Simulation summary

Crystal & Symmetry & Case & Method & Theoretical smallest valence-to-conduction band gap at the same k-point [eV] & measured \\
\hline
ordered CdS$_{0.5}$Se$_{0.5}$ & P3m1, No. 156 & biaxially strained by -3.6% in the (0001) plane & PBE+D3(BJ) & 0.574 & - \\
AlBP2 & Pm & -0.5% uniaxial strain along [001] & PBE0@PBE & 2.064 & - \\
SnPbGe$_{2}$Se$_{4}$ & Pm, No. 6 & - & HSE03 & 0.960 & - \\
MgHgZnTe$_{3}$ & P3m1, No. 156 & -4.5% biaxial strain in (0001), no Poisson relaxation & GLLB-SC & 1.154 & - \\
ordered In$_{0.5}$Ga$_{0.5}$Se & P-3m1, No. 164 & biaxially strained by -1.2% in the (0001) plane & HSEsol & 1.379 & - \\
LaYAl$_{2}$O$_{6}$ & I-42m, No. 121 & - & GW (G₀W₀@PBE) & 5.268 & - \\
HfSnO4 & Cmmm & - & HSE06 hybrid DFT & 3.847 & - \\
WMoS$_{2}$Se$_{2}$ & Cm, No. 8 & biaxially strained by -1% in the (100) plane & PBE0@PBE & 2.290 & WMoS2Se2 (alloy, P63/mmc): optical gap = 1.74 eV (nanostructure, UV-Vis absorbance) \\